Computed values

Q: What does LAK give for ZrGeSi4N8 (R3m, #160) (biaxially strained by +2% in the (11-20) plane)?
A: The computed band gap is 1.9 eV.

Q: What does PBEsol give for Hg3Sb2 (Pn-3m, #224) (lattice parameters set to Cd3Sb2 values)?
A: The computed band gap is 0.0 eV.

In the lab, unstrained SiO2 (α-quartz, P3121) shows a band gap of 8.9 eV.
Task: estimate the PBEsol result for α-cristobalite SiO2 (P41212, #92) ([110], [001] shear strain component = +1.12%).
Answer: computed band gap 5.5 eV

Q: What does r2SCAN+D3(BJ) give for TaPtS4 (P2/m) (at 0.5 GPa)?
A: The computed band gap is 0.0 eV.

Q: What does PBE give for Ca2ZrTiO6 (P4/mmm)?
A: The computed band gap is 2.4 eV.

Q: What does r2SCAN+rVV10 give for Al2B2N3Sb (Amm2, #38) (pressurized to 8 GPa)?
A: The computed band gap is 0.0 eV.

Experimentally, GeS0.25Se0.75 (alloy, Pnma) has a band gap of 1.27 eV (nanostructure, diffuse reflectance).
Task: estimate the HSE06 result for ordered GeS0.25Se0.75 (Pm, #6).
Answer: computed band gap 1.4 eV

Measurements on Ge0.2Si0.8 (alloy, amorphous) find an optical gap of 1.62 eV (film, hydrogenated (a-Si1-xGex:H), glow discharge).
Task: estimate the GFN1-xTB (tight binding) result for ordered Ge0.2Si0.8 (R-3m, #166) (+0.75% uniaxial strain parallel to [1-100]).
Answer: computed band gap 0.5 eV

Task: estimate the LDA result for ordered TiSnS3.5Se0.5 (P3m1, #156) (-0.8% uniaxial strain parallel to [1-100]).
Answer: computed band gap 0.0 eV

Task: estimate the HSE06 result for NiScAs (F-43m, #216).
Answer: computed band gap 0.7 eV

Task: estimate the PBE result for TiW2NbS8 (P3m1) (-2% biaxial strain in the (0001) plane).
Answer: computed band gap 0.0 eV

Task: estimate the PBEsol result for AlBN2 (R3m, #160).
Answer: computed band gap 3.0 eV

As measured, WSSe (P3m1) has an optical gap of 1.89 eV (film, 1 layer, 4 K, reflectance contrast and photoluminescence).
Task: estimate the HSE06@PBE result for WSSe (Cm, #8) (-1.5% uniaxial strain parallel to [010]).
Answer: computed band gap 1.4 eV

Q: What does PBE give for NiCo2Fe3 (Cmmm, #65) (under biaxial strain of +3% in the (001) plane, other dimensions fixed)?
A: The computed band gap is 0.0 eV.

Q: What does HSE06@PBE give for rock-salt MgS (Fm-3m, #225)?
A: The computed band gap is 3.9 eV.

Experiment gives GeO2 (P3121) a band gap of 6.6 eV (hexagonal, quartz type).
Task: estimate the PBE result for alpha-quartz GeO2 (P3121).
Answer: computed band gap 3.1 eV

Q: What does HSE06@PBE give for ordered Hf0.25Zr0.75O2 (P-4m2, #115) (biaxially strained by -4.5% in the (001) plane)?
A: The computed band gap is 6.4 eV.

Q: What does PBE+D3(BJ) give for LaZrBr2 (R3m)?
A: The computed band gap is 0.0 eV.

Q: What does PBE give for TiMoIrAg (Pmm2)?
A: The computed band gap is 0.0 eV.

Task: estimate the HSE06@PBE result for ordered W0.75Mo0.25Se1.5Te0.5 (Pm, #6).
Answer: computed band gap 1.2 eV

Q: What does PBEsol give for a 2D sheet of ordered In0.5Ga0.5S (lattice parameters set to InGaSe2 values)?
A: The computed band gap is 1.2 eV.

Task: estimate the HSE06 result for Cu3TeS3Cl (R3m, #160) (biaxially strained by +0.8% in the (0001) plane).
Answer: computed band gap 1.6 eV

Task: estimate the PBE result for CuAsF4 (Cmmm, #65) (pressurized to 12 GPa).
Answer: computed band gap 0.0 eV

In the lab, Ga0.8Al0.2As (alloy, F-43m) shows a band gap of 1.76 eV (film, low temperature, -400 mV bias, photocurrent onset).
Task: estimate the PBE0@PBE result for ordered Ga0.8Al0.2As (Cm, #8) (uniaxial ε_[010] = +2%, ε⊥ = 0).
Answer: computed band gap 1.4 eV

Experimentally, unstrained Bi2Te2Se (R-3m) has a band gap of 0.3 eV.
Task: estimate the LDA result for Bi2Te2Se (R-3m, #166) (biaxially strained by -4.5% in the (0001) plane).
Answer: computed band gap 0.2 eV

Q: What does HSE06 give for ordered Cd0.25Hg0.25Zn0.5S (P3m1, #156)?
A: The computed band gap is 1.8 eV.

As measured, unstrained In2Ge2O7 (C2/m) has a band gap of 4.43 eV.
Task: estimate the PBEsol result for thortveitite-type In2Ge2O7 (C2/m, #12) (+2% uniaxial strain parallel to [010]).
Answer: computed band gap 1.9 eV

Task: estimate the HSE06@PBE result for Al3Ga3P5As (P3m1, #156) (biaxially strained by -0.5% in the (0001) plane).
Answer: computed band gap 1.9 eV

Q: What does LAK give for MnCoAg2O4 (I-4m2, #119)?
A: The computed band gap is 0.0 eV.

Q: What does PBE0@PBE give for BiInCs2BrCl5 (I4mm, #107)?
A: The computed band gap is 2.5 eV.

Task: estimate the PBEsol result for NiPdCoFe (Pmmm, #47) (-2% uniaxial strain parallel to [100]).
Answer: computed band gap 0.0 eV

Task: estimate the PBE result for ordered Ga0.875Al0.125P (P3m1, #156).
Answer: computed band gap 1.5 eV